Crystal  Space group  System  Functional  Remark  Result  experimental value
Sn3HfF10  Pmmm  -  GLLB-SC  -  mean electron mass 0.51 electron masses  -
Ru2CoAg  Pmmm  -  LAK  -  density of states within about 0.2 eV of the Fermi level 0.587 states/eV per atom; spin polarisation near the Fermi level -17.39 %; largest spin moment on one atom 2.125 μB  -
ordered SnS1.5Se0.5  Imm2  -  MACE-MPA-0 (machine-learned potential)  -  volume 24.9 Å³ per atom  -
HfTe2  P-3m1  -  vdW-DF-cx  -  volume 29.8 Å³ per atom  -
ordered Ga0.75Al0.25P0.25As0.75  R3m  (0001) biaxial strain, ε∥ = +2%, ε⊥ = 0  PET-MAD-S 1.6+D3(BJ) (machine-learned potential)  -  energy relative to the unstrained cell 9.126 meV/atom; mean in-plane stress, positive in tension 3.222 GPa  -
wolframite-type ScNbO4  -  +1% biaxial strain parallel to (001)  PBEsol  doubtful  hole mass (harmonic mean over directions) 2.445 m_e  -
AlNbO4  Cmmm  +3% axial strain in the [001] direction  PBE  without LO-TO splitting  top optical phonon 802 cm⁻¹  -
MnP-type FeP  Pnma  -  PBEsol  -  volume 11.1 Å³ per atom  volume = 11.80 Å³/atom (diffraction)